DFT (PBEsol) run on GeSi2N4 in Pm, (001) plane strained biaxially by +1.5% finished: electron effective mass = 0.40 electron masses
r2SCAN meta-GGA run on LaScBr4Cl2 in Pm, uniaxial strain ∥ [001]: -1.5% (remark: doubtful: the cell may not be fully relaxed) finished: electron effective mass = 2.25 electron masses
GLLB-SC run on Pt4SeS7, sheet, +1% biaxial strain in its plane finished: electron effective mass = 0.68 electron masses
DFT (PBEsol) run on RbTlBr4 in P21/c finished: electron effective mass = 0.44 electron masses
DFT (PBE) run on BaSr2MgGe2O8 in P-3m1, (0001) plane strained biaxially by -3% finished: electron effective mass = 0.39 electron masses
TASK run on In2AlPAs2 in Imm2, +3% shear, axes [010] and [001] finished: electron effective mass = 0.12 electron masses
DFT (PBE) run on SnPbHf2O6 in Amm2 finished: electron effective mass = 0.36 electron masses
DFT (PBEsol) run on Hf3N2O3 in Cmcm, -2.25% uniaxial strain along [100] finished: electron effective mass = 0.85 electron masses
r2SCAN meta-GGA run on ScNiBi in F-43m, on the lattice of ScNiSb (remark: doubtful: the gap is so narrow that the bands may be inverted) finished: electron effective mass = 0.74 electron masses
DFT-LDA run on WSTe in Cm, uniaxial strain ∥ [100]: -2.4% (remark: doubtful) finished: electron effective mass = 0.52 electron masses
DFT (PBEsol) run on Ga5P2As2Sb in I-4m2 finished: electron effective mass = 0.05 electron masses
DFT (PBE) run on Zr2Fe2AsI in R3m (remark: doubtful) finished: electron effective mass = 0.41 electron masses
DFT (PBEsol) run on RbNbN2 in R-3m finished: electron effective mass = 0.46 electron masses
r2SCAN meta-GGA run on KGe2Br5 in I4/mcm, lattice fixed to that of KSn2Br5 (remark: doubtful) finished: electron effective mass = 0.38 electron masses
GLLB-SC run on K3NaS2O8 in P-3m1, at 5 GPa finished: electron effective mass = 0.57 electron masses
revTPSS run on CuAu-ordered InGaP2 finished: electron effective mass = 0.09 electron masses; vs experiment: InGaP2 (alloy, F-43m): electron mass 0.092 m_e (film, optically detected cyclotron resonance)
DFT (PBEsol) run on Pb3ZrSn2O9 in Pmm2, (001) plane strained biaxially by +0.5% finished: electron effective mass = 0.39 electron masses
LAK run on AlB7N8 in Imm2 (remark: doubtful) finished: electron effective mass = 0.78 electron masses
GLLB-SC run on KAuBrI in R3m, at 1.5 GPa finished: electron effective mass = 0.05 electron masses
PBE+D3(BJ) run on rocksalt LiBr in Fm-3m finished: electron effective mass = 0.35 electron masses
DFT (PBEsol) run on Rb2K3Cl5 in C2/m, (001) plane strained biaxially by +1% finished: electron effective mass = 0.38 electron masses
DFT (PBEsol) run on InGaAl2N4 in P-42m, +4.5% shear strain between [110] and [001] finished: electron effective mass = 0.20 electron masses
DFT (PBEsol) run on Cs3Na2Br5 in I4/mmm finished: electron effective mass = 0.39 electron masses
LAK run on Si2C3 in I-4m2 finished: electron effective mass = 0.38 electron masses